Computed values

Task: estimate the HSE06@PBE result for SbBN2 in P-3m1.
Answer: computed band-gap energy 2.35 eV

Q: What does HSE06@PBE give for NaGaF4 in I-4m2?
A: The computed band-gap energy is 6.89 eV.

In the lab, In0.5Ga0.5N (alloy, wurtzite, P63mc) shows a band gap of 1.75 eV (film, 295 K, optical absorption).
Task: estimate the GW (G₀W₀@PBEsol) result for InGaN2 in P3m1.
Answer: computed band-gap energy 1.02 eV

Experiment gives unstrained BN (hexagonal, P63/mmc) a band gap of 6.4 eV (approximate).
Task: estimate the r2SCANh result for h-BN (+1.2% biaxial strain in the (0001) plane).
Answer: computed band-gap energy 4.76 eV

As measured, unstrained GaAs (F-43m) has a band gap of 1.43 eV (bulk).
Task: estimate the GW (G₀W₀@PBEsol) result for cubic GaAs (-3% biaxial strain in the (001) plane).
Answer: computed band-gap energy 0.99 eV

Task: estimate the r²SCAN result for InAl2P3 in P3m1 (on the lattice of InAl2As3).
Answer: computed band-gap energy 1.75 eV

Task: estimate the HSE06@PBE result for Sr2ZrSnO6 in Fm-3m.
Answer: computed band-gap energy 5.96 eV

Task: estimate the HSE06@PBE result for CaBe2As2 in P-3m1.
Answer: computed band-gap energy 1.29 eV

Experiment gives unstrained TiSi (Pnma) a band gap of 0 eV (metallic, no gap).
Task: estimate the optB88-vdW result for FeB-type TiSi in Pnma (+2.25% biaxial strain in the (001) plane, other dimensions held).
Answer: computed band-gap energy 0.00 eV

Experimentally, Si3N4 (amorphous) has a band gap of 5.0 eV (298 K).
Task: estimate the PBE0@PBE result for willemite-II Si3N4 in I-43d.
Answer: computed band-gap energy 6.24 eV

Task: estimate the r²SCAN result for InGa5P3As3 in Cm (-2.25% biaxial strain in the (001) plane).
Answer: computed band-gap energy 1.10 eV

Q: What does PBE0@PBE give for Ge4SSe2Te in Pm (Pm order with 67% unlike pairs)?
A: The computed band-gap energy is 1.56 eV.

Q: What does HSE06 give for ScGaAl2N4 in Cm?
A: The computed band-gap energy is 4.37 eV.

Task: estimate the PBE0@PBE result for CdZnS2 in P63mc (-2% biaxial strain in the (10-10) plane).
Answer: computed band-gap energy 3.18 eV

Q: What does PBEsol give for Ni4GeSi3 in P21 (at 10 GPa)?
A: The computed band-gap energy is 0.00 eV.

Q: What does PBE give for In2PbGeO4 in P-3m1 (at 4 GPa)?
A: The computed band-gap energy is 0.00 eV.